Calculated properties

[r2SCAN] CrMnPt2Cd2 in Pm: density of states within about 0.4 eV of the Fermi level = 0.443 states/eV per atom, largest spin moment on one atom = 4.221 μB
[PBE] ZrC2O6 in C222: theoretical smallest direct gap = 2.965 eV
[PBE+U] PbHgSSe in P3m1: theoretical smallest direct gap = 0.509 eV
[SevenNet-l3i5 (machine-learned potential)] Li2VSe2 in P-4m2: bulk modulus = 31 GPa
[PET-MAD-S 1.6+D3(BJ) (machine-learned potential)] ordered InTe0.25Se0.625S0.125 in P3m1: shear modulus (Hill average) = 14.61 GPa, Young's modulus (Hill average) = 37.29 GPa, elastic constant C11 = 64.57 GPa, elastic constant C12 = 21.65 GPa, elastic constant C13 = 12.37 GPa, elastic constant C33 = 38.67 GPa
[PBEsol] BaPbHf2O6 in P4/mmm, +6.75% shear strain between [110] and [001] (remark: doubtful): mean electron mass = 0.88 electron masses
[PBEsol] Re2SeTe3 in P3m1: net moment = 0.15 μB per atom
[rev-vdW-DF2] germanium difluoride in P2_12_12_1, -0.5% biaxial strain in the (100) plane (remark: doubtful): mean electron mass = 1.23 electron masses
[MACE-MPA-0+D3(BJ) (machine-learned potential)] ordered InSe0.5S0.5 in Pm: volume = 28.6 Å³ per atom
[PBE] TaZrCN in R3m (remark: doubtful: it includes the strain energy of another functional's geometry): energy of formation = -1.24 eV per atom
[SevenNet-0 (machine-learned potential)] AlB2-type ScZn2, at 3 GPa (remark: without LO-TO splitting): top optical phonon = 192 cm⁻¹
[MACE-MPA-0 (machine-learned potential)] K3Re2OBr10 in I4/mmm: volume = 33.4 Å³ per atom
[PBE] hexagonal tungsten disilicide: lowest optical phonon at the zone centre (negative if imaginary) = 151.3 cm⁻¹
[PBEsol] NiAg2 in Immm, on the lattice of NiCu2: density of states within about 0.2 eV of the Fermi level = 0.378 states/eV per atom, mean Fermi velocity = 7.115 10⁵ m/s
[LDA] ThNi2 in P6/mmm (remark: without LO-TO splitting): top optical phonon = 250 cm⁻¹
[MACE-MPA-0 (machine-learned potential)] Co6CuAl in P4/mmm: elastic constant C44 = 108.9 GPa, Poisson's ratio (Hill average) = 0.323, longitudinal speed of sound in a polycrystal = 5.706 km/s, transverse speed of sound in a polycrystal = 2.917 km/s, elastic Debye temperature = 433.4 K
[PET-MAD-S 1.6 (machine-learned potential)] ilmenite-type ZnTiO3 in R-3, +1.6% uniaxial strain along [11-20]: energy relative to the unstrained cell = 1.719 meV/atom, uniaxial stress, positive in tension = 3.335 GPa
[r2SCAN] ordered Hf0.25Zr0.25Ti0.5O2 in Cmm2, +0.5% uniaxial strain along [100]: hole mass (harmonic mean over directions) = 2.432 m_e, energy relative to the unstrained cell = 0.361 meV/atom, uniaxial stress, positive in tension = 1.978 GPa
[PBEsol] BaFe2ZrO6 in R3: density = 6.032 g/cm³, mean distance to the nearest neighbour = 2.024 Å, lattice constant a = 5.419 Å, lattice constant c = 14.16 Å, mean distance from the Zr site to its 6 nearest neighbours = 2.121 Å
[PBEsol] Sn2SSe in R-3m, -1.5% biaxial strain in the (11-20) plane (remark: without LO-TO splitting): top optical phonon = 189 cm⁻¹
[LDA] ordered Ga0.5Al0.5Sb in R3m, -3% biaxial strain in the (0001) plane: volume = 26.8 Å³ per atom
[PBE+D3(BJ)] NbWSn2Se8 in P3m1, at 6 GPa: lattice constant a = 3.468 Å, lattice constant c = 23.48 Å, density = 7.778 g/cm³, mean distance to the nearest neighbour = 2.627 Å, mean distance from the Sn site to its 6 nearest neighbours = 2.692 Å
[PBE+D4] low quartz (silicon dioxide): theoretical smallest direct gap = 6.093 eV [experimental value: SiO2 (P42/mnm): optical gap 8.75 eV (single crystal, 290 K, optical absorption threshold)]
[r2SCAN] LaPd2Sb2 in P4/nmm, +3.38% shear strain between [110] and [001]: theoretical band gap = 0.00 eV [experimental value: unstrained LaPd2Sb2 (CaBe2Ge2 type, P4/nmm): band gap 0 eV (a metal, no gap)]
[PBE+D3(BJ)] VWS4 in P-3m1: volume = 16.9 Å³ per atom
[optB88-vdW] ordered Cd0.5Zn0.5HF in Cmmm, at 10 GPa: volume = 10.7 Å³ per atom
[PET-OMAD-S (machine-learned potential)] GeSi2 in I-4m2, +2% uniaxial strain along [001]: volume = 21.0 Å³ per atom
[HSE06@PBE] ordered Ga0.8Al0.2P in Imm2, -2.4% biaxial strain in the (001) plane: theoretical smallest direct gap = 2.458 eV
[PET-OMat-S+D3(BJ) (machine-learned potential)] antimony(III) sulfide in R-3m: volume = 23.9 Å³ per atom [experimental value: Sb2S3 (Pnma): volume 24.22 Å³/atom (128 K, diffraction)]
[PBE] ordered Mg0.25Cd0.25Zn0.5Te in Pm, -0.75% biaxial strain in the (001) plane: volume = 32.0 Å³ per atom
[MACE-MPA-0 (machine-learned potential)] Sc3AlO6 in Cm: shear modulus (Hill average) = 54.69 GPa, Young's modulus (Hill average) = 144.7 GPa, Poisson's ratio (Hill average) = 0.322, longitudinal speed of sound in a polycrystal = 7.769 km/s, transverse speed of sound in a polycrystal = 3.978 km/s, elastic Debye temperature = 573.4 K
[PET-OMat-S (machine-learned potential)] TaAgAl2 in I4/mmm: energy of formation = 0.12 eV per atom